| Compound | Functional | Atomic volume [Å^3/atom] | measured |
|---|---|---|---|
| cubic perovskite SRO | CHGNet 0.3.0 (machine-learned potential) | 12.6 | SrRuO3 (Pnma): volume = 12.08 Å³/atom (diffraction) |